PET-OMat-S (machine-learned potential) gives MnFeCu3Ni3 (P-4m2) a heat of formation of 0.02 eV per atom.
PET-OMat-S (machine-learned potential) gives HfTi2N3 (C2/m) a heat of formation of -1.78 eV per atom.
MACE-MPA-0 (machine-learned potential) gives orthorhombic Ni6AuCu2Sn3 (Immm, #71) a heat of formation of -0.13 eV per atom.
PBE+rVV10L gives trigonal SiC (silicon carbide) (P3m1, #156) a heat of formation of -0.28 eV per atom. Experimentally, SiC (β, cubic, F-43m) has a formation enthalpy of -65.3 kJ/mol (298 K).
DFT (PBEsol) predicts that hexagonal VMo2C3 (P-6m2, #187) (remark: doubtful: it includes the strain energy of another functional's geometry) has a heat of formation of -0.20 eV per atom.
SCAN predicts that Nb2Mo2CO3 (P3m1) (remark: doubtful: it includes the strain energy of another functional's geometry) has a heat of formation of -1.08 eV per atom.
DFT-LDA gives rhombohedral NbW (R-3m, #166) a heat of formation of 0.45 eV per atom.
DFT (PBE) predicts that tetragonal Hf2Si3N5 (I4/mmm, #139) (remark: doubtful: it includes the strain energy of another functional's geometry) has a heat of formation of -0.54 eV per atom.
DFT (PBE) gives wurtzite SiGe (P6_3mc, #186) a heat of formation of 0.04 eV per atom.
PBE+D2 gives monoclinic CdZn2O3 (Cm, #8) (remark: doubtful: it includes the strain energy of another functional's geometry) a heat of formation of -1.31 eV per atom.
rVV10 predicts that vulcanite CuTe (Pmmn) (remark: doubtful: it includes the strain energy of another functional's geometry) has a heat of formation of 0.01 eV per atom. When it is measured, the formation enthalpy is -23.19 kJ/mol (powder, 298 K, high-speed emf).
DFT (PBE) gives tetragonal Sr3Hf2ZrO9 (P4/mmm, #123) a heat of formation of -3.34 eV per atom.
PBE+D3(BJ) predicts that tetragonal Ag2B (P4_2/mnm, #136) (remark: doubtful: it includes the strain energy of another functional's geometry) has a heat of formation of 0.83 eV per atom.
PET-OMat-S+D3(BJ) (machine-learned potential) predicts that trigonal ZrSSe (P3m1, #156) has a heat of formation of -1.51 eV per atom.
SevenNet-l3i5 (machine-learned potential) predicts that cubic Sr2PbTiO6 (Fm-3m, #225) has a heat of formation of -2.37 eV per atom.
DFT (PBEsol) gives monoclinic Pd2Au3Bi2Si3 (P2/m, #10) a heat of formation of -0.08 eV per atom.
PET-OMat-S (machine-learned potential) gives ZnCu2 (I4/mmm) a heat of formation of -0.06 eV per atom.
PBE+rVV10L gives Ge2N2O (Cmc21) a heat of formation of -0.60 eV per atom.
MACE-MPA-0 (machine-learned potential) predicts that orthorhombic Ba3ZrTiSnO9 (Amm2, #38) has a heat of formation of -2.97 eV per atom.
DFT (PBEsol) gives tetragonal Ba2FeTaO6 (barium iron tantalate) (P4/mmm, #123) a heat of formation of -2.69 eV per atom.
r2SCAN meta-GGA predicts that orthorhombic ZrNbW2N4 (Pmm2, #25) has a heat of formation of -0.92 eV per atom.
DFT (PBEsol) predicts that a sheet of MgZnCl4 has a heat of formation of -1.55 eV per atom.
DFT (PBE) predicts that PbSnSSe (P4/mmm) has a heat of formation of -0.46 eV per atom.
DFT (PBEsol) predicts that a sheet of NbSe2 (niobium diselenide) has a heat of formation of -0.83 eV per atom.
DFT (PBEsol) gives InGaSb2 (C222) a heat of formation of 0.02 eV per atom.
MACE-MPA-0 (machine-learned potential) predicts that hexagonal Ti3Ni3GeSi2 (P-6, #174) has a heat of formation of -0.75 eV per atom.
PET-OMat-S+D3(BJ) (machine-learned potential) predicts that trigonal MgCdTe2 (P3m1, #156) has a heat of formation of -0.58 eV per atom.
DFT (PBE) gives trigonal SnSiGe2 (P3m1, #156) a heat of formation of 0.09 eV per atom.
SCAN predicts that orthorhombic B5P2As2Sb (Imm2, #44) has a heat of formation of -0.08 eV per atom.
DFT (PBE) predicts that Hf3ZrO8 (P-1) has a heat of formation of -3.40 eV per atom.
DFT (PBEsol) gives orthorhombic ZrTiH2 (Pmmm, #47) a heat of formation of -0.45 eV per atom.
DFT-LDA gives hexagonal ScIrAs (P-62m, #189) a heat of formation of -1.04 eV per atom.